Calculations on tetrataenite (FeNi) with PBE (remark: without LO-TO splitting) yield a highest-frequency Γ mode without LO–TO splitting of 295 cm^-1.
Calculations on trigonal PbGeSe3 in P3m1 with rVV10 (remark: without LO-TO splitting) yield a highest-frequency Γ mode without LO–TO splitting of 197 cm^-1.
With PET-OMat-S (machine-learned potential), we obtain for rhombohedral CrNiC2O6 in R-3 (remark: without LO-TO splitting) a highest-frequency Γ mode without LO–TO splitting of 1378 cm^-1.
Calculations on tetragonal indium gallium arsenide In5GaAs6 in P-4m2 (under 1 GPa pressure) with MACE-MPA-0 (machine-learned potential) (remark: without LO-TO splitting) yield a highest-frequency Γ mode without LO–TO splitting of 231 cm^-1.
With PET-OMAD-S+D3(BJ) (machine-learned potential), we obtain for chalcopyrite cadmium silicon phosphide (remark: without LO-TO splitting) a highest-frequency Γ mode without LO–TO splitting of 493 cm^-1.
With PET-MAD-S 1.6 (machine-learned potential), we obtain for orthorhombic tungsten niobium oxide WNbO4 in Cmmm ((001) plane strained biaxially by +3%) (remark: without LO-TO splitting) a highest-frequency Γ mode without LO–TO splitting of 595 cm^-1.
Calculations on hexagonal Ba3BPO3 in P6_3/mmc ((0001) plane strained biaxially by +1%) with PBEsol (remark: without LO-TO splitting) yield a highest-frequency Γ mode without LO–TO splitting of 1172 cm^-1.
Calculations on rhombohedral In2Al2BN5 in R3m with PET-MAD-S 1.6 (machine-learned potential) (remark: without LO-TO splitting) yield a highest-frequency Γ mode without LO–TO splitting of 1185 cm^-1.
Calculations on Na6STeCl2 in C2 with PET-OMat-S (machine-learned potential) (remark: without LO-TO splitting) yield a highest-frequency Γ mode without LO–TO splitting of 280 cm^-1.
With PBE, we obtain for alpha-nickel monosulfide ((0001) biaxial strain, ε∥ = +3.6%, ε⊥ = 0) (remark: without LO-TO splitting) a highest-frequency Γ mode without LO–TO splitting of 242 cm^-1. As measured, unstrained NiS (R3m) has a highest zone-centre phonon of 370 cm⁻¹ (Raman).
With r²SCAN, we obtain for columbite titania (remark: without LO-TO splitting) a highest-frequency Γ mode without LO–TO splitting of 817 cm^-1. When TiO2 (rutile, P42/mnm) is measured, the highest zone-centre phonon is 826 cm⁻¹ (Raman-active B2g mode).
Calculations on trigonal lanthanum aluminum germanide LaAl2Ge2 in P-3m1 ((0001) plane strained biaxially by +0.75%) with PET-MAD-S 1.6 (machine-learned potential) (remark: without LO-TO splitting) yield a highest-frequency Γ mode without LO–TO splitting of 286 cm^-1.
Calculations on rhombohedral Ga7P6As in R3m with PET-MAD-S 1.6 (machine-learned potential) (remark: without LO-TO splitting) yield a highest-frequency Γ mode without LO–TO splitting of 383 cm^-1.
Calculations on InAlPAs in P3m1 (-0.5% biaxial strain in the (0001) plane) with PBEsol (remark: without LO-TO splitting) yield a highest-frequency Γ mode without LO–TO splitting of 409 cm^-1.
Calculations on orthorhombic Sn2CO6 in C222 with MACE-MPA-0+D3(BJ) (machine-learned potential) (remark: doubtful: it relaxed to a cell whose proportions differ from the given one's by over 8%; without LO-TO splitting) yield a highest-frequency Γ mode without LO–TO splitting of 962 cm^-1.
Calculations on tetragonal barium triselenide in P-42_1m ((001) plane strained biaxially by +2.25%) with WC (remark: without LO-TO splitting) yield a highest-frequency Γ mode without LO–TO splitting of 237 cm^-1.
With r2SCAN+D3(BJ), we obtain for CsCl-type cesium bromide (remark: without LO-TO splitting) a highest-frequency Γ mode without LO–TO splitting of 78 cm^-1. Measurements on it find a highest zone-centre phonon of 76.39 cm⁻¹ (measured phonon dispersion).
With SevenNet-0 (machine-learned potential), we obtain for tetragonal strontium zirconium tin oxide Sr2ZrSnO6 in P4mm (remark: without LO-TO splitting) a highest-frequency Γ mode without LO–TO splitting of 738 cm^-1.
With PBEsol, we obtain for TaAs2 in C2/m (+1.6% biaxial strain in the (010) plane, other dimensions held) (remark: without LO-TO splitting) a highest-frequency Γ mode without LO–TO splitting of 259 cm^-1. Experiment gives TaAs2 (C2/m) a highest zone-centre phonon of 286 cm⁻¹ (by Raman scattering, on a single crystal).
Calculations on MgCdF4 in Cmmm with PBE (remark: without LO-TO splitting) yield a highest-frequency Γ mode without LO–TO splitting of 470 cm^-1.
Calculations on tetragonal barium strontium hafnium oxide BaSrHf2O6 in I-42m with SevenNet-0 (machine-learned potential) (remark: without LO-TO splitting) yield a highest-frequency Γ mode without LO–TO splitting of 788 cm^-1.
Calculations on InGaAl2Sb4 in P3m1 with PET-MAD-S 1.6 (machine-learned potential) (remark: without LO-TO splitting) yield a highest-frequency Γ mode without LO–TO splitting of 322 cm^-1.
Calculations on CoNiSi4 in P4/mmm (at 3 GPa) with LDA (remark: without LO-TO splitting) yield a highest-frequency Γ mode without LO–TO splitting of 453 cm^-1.
With PBEsol, we obtain for cubic cesium tin sulfide Cs4SnS4 in P-43m ((001) plane strained biaxially by +3.6%) (remark: without LO-TO splitting) a highest-frequency Γ mode without LO–TO splitting of 316 cm^-1.